Calculated properties

## TaSiGe$_{2}$ (P-4m2, no. 115)
PET-OMAD-S (machine-learned potential) results
elastic constant C11: 85.36 GPa
elastic constant C12: 49.11 GPa
elastic constant C13: 84.03 GPa
elastic constant C33: 144.7 GPa
elastic constant C44: -1.86 GPa

## ZrTe$_{2}$ (zirconium ditelluride) (P-3m1, no. 164)
PBE+D3(BJ) results
resistivity times mean free path, ρλ (in the basal plane): 21.98 10⁻¹⁶ Ω m²
resistivity times mean free path, ρλ (along c): 62.47 10⁻¹⁶ Ω m²

## TaW3Se8 (Pmm2)
GFN1-xTB (tight binding) results
volume: 18.5 Å³/atom

## ZnTe (Cmcm)
PBE results
density of states within about 0.4 eV of the Fermi level: 0.279 states/eV per atom

## CrB-type HfAl (Cmcm, no. 63), at 20 GPa
r2SCAN results
longest distance from Hf to its first shell of neighbours: 3.147 Å
change in volume: -11.74 %

## NiSi (P4/mmm)
PBE results
volume: 11.4 Å³/atom
experiment: NiSi (Pnma): volume 12.09 Å³/atom (diffraction)

## barium lanthanum cobalt oxide (BaLaCo$_{2}$O$_{6}$) (P4/mmm, no. 123), +1% biaxial strain in the (001) plane
PBEsol results
remark: doubtful
magnetic moment: 0.43 μB/atom
experiment: unstrained Ba0.5La0.5CoO3 (P4/mmm): saturation moment per atom 0.3 μB (5 K, SQUID magnetometry)

## Fe$_{3}$Co$_{2}$Pt intermetallic (P4/mmm, no. 123)
RPBE results
remark: doubtful: it includes the strain energy of another functional's geometry
formation energy: -0.11 eV/atom